orthorhombic TiPtSi2 (space group Pmn21), (100) facet, slab thickness = 7.1 Å
functional: DFT-PBE
density of states within about 0.2 eV of the Fermi energy: 0.618 states/eV per atom

orthorhombic Fe2RhCo (space group Cmcm)
functional: DFT-PBE
volume: 12.6 Å^3/atom

In5NP2As2 (space group R3m), (11-20) surface, 6.2 Å film
functional: DFT-PBE
E_vac − E_CBM: 4.40 eV

trigonal Sn3CGe2 (space group P3m1), point defect Sb_Sn (next to 4 Ge), on 1 of 12 sublattice sites
functional: DFT-PBE
energy of substitution: 0.23 eV

tetragonal CaFe2PAs (space group I4mm)
functional: DFT-PBEsol
density of states within about 0.2 eV of the Fermi energy: 0.443 states/eV per atom

ordered SiSe1.5S0.5, 2D slab
functional: PET-OMAD-S (machine-learned potential)
Γ-point frequency of the computational cell's topmost phonon branch: 518.8 cm⁻¹
mixing energy relative to isostructural SiS2 and SiSe2 sheets: 3.511 meV per atom

trigonal ordered Ga0.5Al0.5P0.5Sb0.5 (space group P3m1), (11-20) facet, slab thickness = 4.1 Å
functional: PET-OMat-S (machine-learned potential)
surface energy: 0.37 J/m²

orthorhombic VCoSi (space group Pnma)
functional: DFT-PBEsol
a: 5.893 angstrom
unit cell dimension b: 3.520 angstrom
unit-cell edge length c: 6.753 angstrom
volumetric mass density: 6.541 g/cm3
mean nearest-neighbour distance: 2.310 angstrom
shortest nearest-neighbor distance: 2.222 angstrom
experiment: a = 5.941 Å (powder, Guinier X-ray diffraction, on the paper's own axes)

monoclinic H2InCrO4 (space group Pm), point defect Sn_In, on 1 of 4 sublattice sites
functional: WC
remark: doubtful: the moment doesn't fit the electron count, so bands are partly filled on this k-mesh
M_tot per cell: 11.67 μ_B
maximum site-projected spin moment: 2.794 μ_B

rhombohedral ordered In0.6Al0.4As0.8Sb0.2 (space group R3m), (11-20) facet, slab thickness = 6.5 Å
functional: DFT-PBE
mean nearest-neighbour distance: 2.580 angstrom
z_max − z_min of the slab's atomic positions: 5.300 angstrom
shortest nearest-neighbor distance: 2.451 angstrom

Mo3Se2S4, point defect V_Se[0] in a sheet, 36 atoms per supercell
functional: RPBE
remark: doubtful
E_vac − E_VBM: 5.45 eV

theta-Al2O3 (space group C2/m), (110) facet, slab thickness = 8.6 Å
functional: SevenNet-l3i5 (machine-learned potential)
surface energy: 1.79 J/m²
experiment: Al2O3 (phase not stated): mean surface energy 0.905 J/m² (face)

trigonal TaMoSe3Te (space group P3m1), point defect O_i[0], 24 atoms per supercell
functional: rVV10
maximum host-atom displacement Δr_max: 0.124 angstrom

monoclinic BiSb3S3Te3 (space group Cm), 2D slab, 1-layer-thick film
functional: HSE06@PBE
remark: doubtful
E_vac − E_CBM: 4.75 eV

CdO (space group Fm-3m), (001) surface, 16.3 Å film
functional: revPBE+D3(BJ)
density of states within about 0.2 eV of the Fermi energy: 0.038 states/eV per atom

rhombohedral ordered Si0.125Ge0.875 (space group R3)
functional: AM05
remark: doubtful: it includes the strain energy of another functional's geometry
ΔE_mix vs. R-3 Ge and R-3 Si: 7.640 meV per atom

tetragonal LaPd2Ge2 (space group I4/mmm), (100) facet, slab thickness = 8.8 Å
functional: WC
remark: doubtful: it includes the strain energy of another functional's geometry
surface energy: 1.29 J/m²

cubic HfFeSe (space group F-43m), (110) facet, slab thickness = 6.1 Å
functional: DFT-PBEsol
remark: doubtful
work function: 3.68 eV

trigonal TaW3S6Te2 (space group P3m1)
functional: DFT (LDA)
remark: doubtful: it includes the strain energy of another functional's geometry
formation enthalpy: -0.78 eV atom⁻¹

rhombohedral TiHfCN (space group R3m), (11-20) facet, slab thickness = 7.8 Å
functional: DFT-PBEsol
mean nearest-neighbour distance: 2.086 angstrom
z_max − z_min of the slab's atomic positions: 6.272 angstrom
shortest nearest-neighbor distance: 1.994 angstrom

trigonal ordered Si0.5Ge0.25Sn0.25 (space group P3m1), point defect V_Sn[0], 36 atoms per supercell
functional: optB88-vdW
density of states within about 0.4 eV of the Fermi energy: 0.196 states/eV per atom

PbS, (110) film, about 8 Å thick, with Zn for the outermost Pb
functional: rev-vdW-DF2
mean nearest-neighbour distance: 2.506 angstrom
distance between the outermost atomic planes: 5.845 angstrom
shortest interatomic distance between a substituted site and the remainder of the film: 2.300 angstrom

orthorhombic GaAl5P6 (space group Pmm2)
functional: DFT-PBE
⟨ε∞⟩: 8.523
directionally averaged long-wavelength refractive index: 2.920

HfTi2N3 (space group P-3m1), neutral Hf-on-Ti antisite, 24-atom cell
functional: DFT-r2SCAN
average nearest-neighbor outward relaxation at the defect site: 0.025 angstrom
maximum host-atom displacement Δr_max: 0.053 angstrom

monoclinic TeSe (space group C2), (100) facet, slab thickness = 16.7 Å
functional: DFT-PBEsol
surface energy: 0.52 J/m²

orthorhombic Sn2NBr (space group Pmn21), 2D slab, thickness of 2 layers
functional: PBE0@PBE
calculated band gap Eg: 1.31 eV

tetragonal ordered In0.75Ga0.25Te (space group I-42m), (100) facet, slab thickness = 4.1 Å
functional: SevenNet-l3i5 (machine-learned potential)
surface energy: 0.10 J/m²

MoSSe (space group P-3m1), sheet, 3 layers
functional: revPBE
remark: doubtful
E_vac − E_VBM: 4.45 eV

fcc In, point defect Sb_In, on 1 of 27 sublattice sites
functional: PW91
remark: doubtful: it includes the strain energy of another functional's geometry
energy of substitution: 0.06 eV

rhombohedral Al7Te10 (space group R32), point defect V_Al[0] (site 1 of 3), 34-atom supercell, Te-rich conditions
functional: DFT (LDA)
remark: doubtful: it includes the strain energy of another functional's geometry
formation enthalpy: 1.18 eV

cubic Y4In3Cu (space group Im-3m)
functional: DFT-PBEsol
bulk modulus K: 68 GPa

trigonal PtAuSn2 (space group P-3m1), point defect Al_Sn, on 1 of 18 sublattice sites
functional: DFT-PBE
a: 4.265 angstrom
unit-cell edge length c: 5.580 angstrom
average distance from the dopant site to its 6 nearest neighbors: 2.688 angstrom
relative change in volume per atom: -1.117 %